DFT results

Crystal; Space group; Case; Functional; Remark; Result; measured
LaCrO3; Pnma; -; r2SCAN meta-GGA; -; average volume per atom 12 Å³/atom; volume 11.71 Å³/atom (diffraction)
AlLiSi2As4; I-4; -; r2SCAN meta-GGA; -; formation energy -0.4 eV per atom; -
AgCsTe; P213; -; derived from HSE06, and from the study of doping limits (r2SCAN, against HSE06's band edges); -; doping-limit window width 1.39 eV; -
MnCa3N3; P63/m; -; HSE06 hybrid DFT; -; formation energy -0.7 eV per atom; -
ThRa4O6; R-3c; -; r2SCAN meta-GGA; -; magnetic moment 0.0 μB/atom; -
Zr3Hf2N6; P-3m1; -; r2SCAN meta-GGA; -; average volume per atom 12 Å³/atom; -
Be6KI13 (02-21) surface; R-3; -; the study of adsorption in HSE06+D4 (starting from r2SCAN+rVV10's structures); -; ΔE_ads(CO) at the HSE06-D4 level -0.76 eV; -
Cu2Al; Cmcm; (021) surface; r2SCAN meta-GGA; -; E_surf 1.6 J m-2; -
MgAl3SnN5; C2221; -; HSE06 hybrid DFT; -; theoretical lowest direct bandgap 3.61 eV; -
Ga3In3Zn4As6Te4; P1; -; r2SCAN+rVV10; -; Young's modulus of elasticity 80 GPa; -
PbBaTe2; Fd-3m; -; r2SCAN meta-GGA; -; "volumetric mass density 6.31 g/cm3; E_compound − E_competing phases 32 meV/atom; cohesive energy per atom 3.63 eV per atom"; -
DyOCl; P4/nmm; -; r2SCAN+rVV10; -; bulk elastic modulus 93 GPa; -
ThGeO; I41/amd; -; r2SCAN meta-GGA; -; "G 60 GPa; Young's modulus of elasticity 157 GPa"; -
K2Ni2Si2O7; C2/m; neutral O vacancy; r2SCAN+U; -; ΔM_tot per vacancy 0.00 Bohr magnetons; -
TiMnO4; P21/c; -; r2SCAN+U; -; magnetic moment 0.0 μB/atom; -
AuCu11Sr3RbO16; Imm2; -; HSE06 hybrid DFT; -; average volume per atom 14 Å³/atom; -
GaCo4Y; Cmmm; -; r2SCAN meta-GGA; -; "volumetric mass density 7.53 g/cm3; E_compound − E_competing phases 19 meV/atom; cohesive energy per atom 4.55 eV per atom; N(EF) 0.50 per eV per atom"; -
Al7Ag2Y3; R-3m; -; r2SCAN meta-GGA; -; formation energy -0.5 eV per atom; -
Ba4Na2O5; P-1; -; HSE06 hybrid DFT; -; theoretical lowest direct bandgap 4.15 eV; -
Co4Th7Ge3Si6; P-6; -; r2SCAN meta-GGA; -; "G 58 GPa; Young's modulus of elasticity 151 GPa"; -
PdCs4Te2Cl2; Cmmm; interstitial H atom (H(i)); r2SCAN+rVV10, against HSE06's band edges; -; "defect donor level below the conduction band edge 0.49 eV; acceptor transition level relative to the valence band maximum 1.00 eV; distance of the deepest charge transition level from the closer band edge 0.49 eV; formation energy of interstitial H⁺ with the Fermi level at the valence band maximum 1.14 eV"; -
Ti6Cu2O13 (110) surface; C2/m; on: cation; r2SCAN+U; -; "ΔE_ads(CO) at a metal/metalloid cation site -0.59 eV; ΔE_ads(H2O) at a metal/metalloid cation site -0.94 eV; relative energy of adsorption ΔEad(CO) − ΔEad(H2O) at a surface metal or metalloid ion 0.35 eV"; -
Cr2KTe4; R-3m; -; r2SCAN+rVV10; -; "interlayer slip barrier per unit area 6.00 meV/Å^2; sliding barrier ΔE_slide (larger value if there are two inequivalent gaps) 6.00 meV/Å^2"; -
AlBe2AgTe4; I-42m; interstitial H atom (H(i)); the study of a defect (r2SCAN+rVV10, against HSE06's band edges); -; defect formation energy E_f (EF at midgap, most favorable chemical potentials) 1.36 eV; -
Al3Y5Li; P63/mcm; -; r2SCAN meta-GGA; the magnetic order is undecided; magnetic moment 0.1 μB/atom; -
Ni2Sr2SiP; Cmc21; -; r2SCAN meta-GGA; -; average volume per atom 21 Å³/atom; -
Bi2SrO2F4; I4/mmm; -; HSE06 hybrid DFT; -; theoretical lowest direct bandgap 4.56 eV; -
pyrochlore Ta2Sn2O7; -; -; r2SCAN meta-GGA; -; average volume per atom 14 Å³/atom; volume 13.04 Å³/atom (diffraction)
Cd2Sr2P2Se; R-3m; -; DD-RSH-CAM with spin-orbit coupling; -; theoretical energy gap 2.1 eV; -
GeO2; Pbca; -; r2SCAN+rVV10; -; average volume per atom 10 Å³/atom; GeO2 (P42/mnm): volume 9.26 Å³/atom (diffraction)
LaSiC6; P6/mmm; -; r2SCAN+D4; -; bulk elastic modulus 132 GPa; -
Rh5Ge2Bi; Pbam; -; r2SCAN+rVV10; -; average volume per atom 16 Å³/atom; -